NiPd3Ge4 [Pm]
functional: r2SCAN meta-GGA
formation energy from the elements: -0.37 eV per atom

Ba2IrPtSe6 [Fm-3m]
functional: r2SCAN meta-GGA
formation energy from the elements: -0.79 eV per atom

Hf3NbCN2 [Imm2], +1% uniaxial strain along [001], other dimensions held
functional: DFT (PBEsol)
calculated band gap: 0.00 eV

W3Zn3O8 [R-3m]
functional: r2SCAN meta-GGA
D_calc: 9.530 g/cm³
average nearest-neighbor distance ⟨dNN⟩: 1.977 Å
lattice parameter along the a axis: 5.604 Å
unit-cell edge length c: 16.83 Å
average nearest-neighbor distance at the 6-coordinate W site: 2.099 Å

CoAu4Cu5 [P3m1]
functional: PET-OMat-S (machine-learned potential)
softest optical mode frequency at q = 0 (negative if unstable): 11.94 cm-1

TiMn4Al [F-43m]
functional: CHGNet 0.3.0 (machine-learned potential)
volume per atom: 12.4 A^3/atom

LuFeSi [I4/mmm]
functional: r2SCAN meta-GGA
remark: doubtful: it relaxed to a cell whose proportions differ from the given one's by over 8%
electronic density of states near the Fermi level (within about 0.2 eV): 0.559 states/eV per atom
spin polarization near EF: -46.83 %
VRH shear modulus G: 72.12 GPa
VRH-averaged elastic modulus E: 177.4 GPa
largest single-site spin moment (m_max): 2.637 Bohr magnetons
energy relative to the Pnma phase: -82.48 meV atom⁻¹

Hf2PtS6 [C2/m], at 6 GPa
functional: HLE17
hole effective mass mh* harmonically averaged over directions: 0.754 mₑ

LaYCN2O2 [P3m1]
functional: DFT (PBEsol)
remark: doubtful
hole effective mass mh* harmonically averaged over directions: 1.817 mₑ

BaMn2NP [Cmcm]
functional: PBEsol+DMFT
remark: not the ground state
largest persistent d-electron local moment in the paramagnet: 2.326 Bohr magnetons
max. d-shell μ_inst: 2.907 Bohr magnetons

IrN2 [P21/c], -2.25% biaxial strain in the (100) plane
functional: DFT (PBEsol)
CBM effective mass: 1.71 mₑ

Pt3Ge [P63/mmc]
functional: DFT (PBEsol)
formation energy from the elements: -0.14 eV per atom

Pd2Au2In3Sn [Pmm2]
functional: DFT (PBEsol)
volume per atom: 19.3 A^3/atom

La3Au3Bi2AsH3 [R3]
functional: WC
remark: doubtful
CBM effective mass: 1.28 mₑ

Hf2Zr4MnSn2 [Amm2]
functional: r2SCAN meta-GGA
volume per atom: 21.2 A^3/atom

Hf4MgN2Se [P-6m2]
functional: SevenNet-0 (machine-learned potential)
VRH shear modulus G: 43.21 GPa
VRH-averaged elastic modulus E: 115.4 GPa
stiffness matrix element C11: 189.7 GPa
stiffness matrix element C12: 74.37 GPa
stiffness matrix element C13: 92.47 GPa
stiffness matrix element C33: 155.1 GPa

Al3ScO6 [R-3]
functional: DFT (PBEsol)
VRH shear modulus G: 83.53 GPa
VRH-averaged elastic modulus E: 221.0 GPa
stiffness matrix element C11: 315.8 GPa
stiffness matrix element C12: 153.7 GPa
stiffness matrix element C13: 158.9 GPa

HgF [I4/mmm]
functional: HSE06+D3
volume per atom: 19.2 A^3/atom
lab value: volume = 18.25 Å³/atom (diffraction)

HfTaNb [P3m1]
functional: r2SCAN meta-GGA
θD^el: 235.5 K
lab value: HfTaNb (alloy, Im-3m): Debye temperature = 189 K (calorimetric, relaxation calorimetry)

Zn3Hg2SeTe4 [R3m]
functional: HSE06 hybrid DFT
formation energy from the elements: -0.47 eV per atom

Mn4Pt2CuAg [C222], +3% biaxial strain in the (001) plane, other dimensions held
functional: HISS
remark: doubtful: the result may have an error that comes from the set-up or the analysis
magnetization M: 0.04 μB/atom

HfFeNi6 [P4/mmm], +2% uniaxial strain along [001], other dimensions held
functional: r2SCAN meta-GGA
magnetization M: 0.66 μB/atom

C7H6Cl4N2O2 [Cc]
functional: r²SCAN+D3(BJ)
CBM effective mass: 3.69 mₑ

Cs2KRbS6 [Cm]
functional: DFT-LDA
hole effective mass mh* harmonically averaged over directions: 2.935 mₑ